C6H15N3O9 (P21): calculated and measured properties

Volume
- calculated, r2SCAN+rVV10: 7.93 Å³/atom
- experiment: 8.34 Å³/atom (293 K, diffraction)